{"compound": "film of lithium chloride (100) on Sr3P2O8(01-12)", "method": "r2SCAN+rVV10 with HSE06 band edges", "valence band offset (LiCl relative to Sr3P2O8) [eV]": -0.118, "conduction band offset (LiCl relative to Sr3P2O8) [eV]": 0.241}
{"compound": "kesterite SnZnCu2S4", "measured": "volume = 20.02 Å³/atom (293 K, diffraction)", "method": "DFT (r2SCAN)", "atomic volume [A^3/atom]": 20}
{"compound": "Sr3Pt gate electrode on amorphous alumina", "method": "DFT (r2SCAN)", "remark": "a learned potential made the glass; this method failed a lab check: effective work function on HfO₂", "Φ_m,eff [eV]": 3.15}
{"compound": "yttrium monosilicide (111)/cubic zinc sulfide (110) interface", "method": "r2SCAN+rVV10", "remark": "this method failed a lab check: work of separation", "ideal work of separation (W_sep) [J m-2]": 1.35}
{"compound": "film of ceria(110) on gallium phosphide (110)", "method": "r2SCAN+rVV10 with HSE06 band edges", "valence band offset (CeO2 relative to GaP) [eV]": -2.58, "conduction band offset (CeO2 relative to GaP) [eV]": -1.32}
{"compound": "tetragonal zirconia(001)/bismuth oxyfluoride (001) interface", "method": "r2SCAN+rVV10", "ideal work of separation (W_sep) [J m-2]": 1.21, "shortest distance across the interface [angstrom]": 2.28, "interface dipole [eV]": 0.931}
{"compound": "Ru2Si–beryllium telluride (110) interface", "method": "r2SCAN with HSE06 band edges", "remark": "this method failed a lab check: a barrier's change between two contacts on one III–V crystal; this method failed a lab check: a barrier's change between two nitrides or other such compounds on Si or Ge", "n-type Schottky barrier height [eV]": 1.31, "p-type Schottky barrier height [eV]": 1.10}
{"compound": "film of orthorhombic strontium zirconate (010) on tetragonal zirconia(001), coincidence cell 2", "method": "r2SCAN+rVV10 with HSE06 band edges", "valence band offset (SrZrO3 relative to ZrO2) [eV]": 1.15, "conduction band offset (SrZrO3 relative to ZrO2) [eV]": 0.759}
{"compound": "CaO2H2(0001)/copper gallium sulfide (101) interface", "method": "r2SCAN+rVV10", "ideal work of separation (W_sep) [J m-2]": 0.259, "shortest distance across the interface [angstrom]": 1.94, "interface dipole [eV]": -1.56}
{"compound": "GaAs0.875P0.125/AlAs0.8125Sb0.1875 grown on GaAs(001)", "method": "HSE06 + SOC", "conduction band offset (AlAs0.8125Sb0.1875 relative to GaAs0.875P0.125) [eV]": -0.0178, "valence band offset (GaAs0.875P0.125 relative to AlAs0.8125Sb0.1875) [eV]": 0.152, "calculated band gap of GaAs0.875P0.125 [eV]": 1.40, "calculated band gap of AlAs0.8125Sb0.1875 [eV]": 1.54}
{"compound": "β-Pd3Mg", "space_group": "Pm-3m", "system": "(111) surface", "method": "DFT (r2SCAN)", "surface formation energy [J m-2]": 1.4}
{"compound": "F-43m ZnS(110) on R-3m Bi2Te3(0001)", "method": "r2SCAN+rVV10", "ideal work of separation (W_sep) [J m-2]": 0.261, "shortest distance across the interface [angstrom]": 3.21, "interface dipole [eV]": 0.349}